Calculated properties

Crystal & Space group & Theory & Volume [Å³ per atom] & measured \\
\hline
AlB2-type holmium diboride & - & r²SCAN+D4 & 12 & volume 11.85 Å³/atom (diffraction) \\
BaSn$_5$ intermetallic & P6/mmm & r²SCAN+D3 & 30 & - \\
HfB$_2$O$_5$ & P2$_1$/c & vdW-DF2 & 9 & - \\
LiSAF (LiSAF) & - & BEEF-vdW & 13 & - \\
Ca$_4$PrO(BO$_3$)$_3$ (praseodymium calcium oxyborate) & Cm & r²SCAN+rVV10 & 13 & volume 13.05 Å³/atom (296 K, diffraction) \\
AlB2-type tantalum diboride & P6/mmm & r²SCANh & 9 & volume 8.98 Å³/atom (diffraction) \\
LiFePO4 & Pnma & optB86b-vdW & 10 & volume 10.39 Å³/atom (293 K, diffraction) \\
OsO2 & P42/mnm & r2SCAN & 11 & volume 10.75 Å³/atom (diffraction) \\
CuAl2-type NiZr$_2$ & - & r²SCAN-L & 18 & volume 18.32 Å³/atom (diffraction) \\
K3SmGa3B12S12I & P6322 & revPBE & 22 & volume 21.05 Å³/atom (293 K, diffraction) \\
Ba2HgS5 & Pnma & BLYP & 31 & volume 27.67 Å³/atom (293 K, diffraction) \\
wittichenite (Cu$_3$BiS$_3$) & - & HSEsol & 19 & volume 19.26 Å³/atom (diffraction) \\
calcite-type gallium borate & R$\bar{3}$c & r²SCAN+rVV10 & 9 & volume 8.53 Å³/atom (100 K, diffraction) \\
antifluorite Na2S & Fm-3m & B3LYP & 24 & volume 23.39 Å³/atom (diffraction) \\
HoVO4 & I41/amd & BLYP & 14 & volume 12.98 Å³/atom (diffraction) \\
RbTiO(PO$_4$) (rubidium titanyl phosphate) & Pna2$_1$ & PBE0 & 14 & volume 14.00 Å³/atom (diffraction) \\